formula & symmetry & functional & result & measured \\
\hline
C15 TaCo$_2$ & - & revTPSS & local spin moment on Co 0.36 μB & - \\
Co$_2$MnGe & Fm$\bar{3}$m & HSE & local spin moment on Co 1.69 μB; local spin moment on Mn 3.87 μB & ordered moment 0.93 μB (for Co, XMCD), ordered moment 3.61 μB (for Mn, spin moment, neutron scattering) \\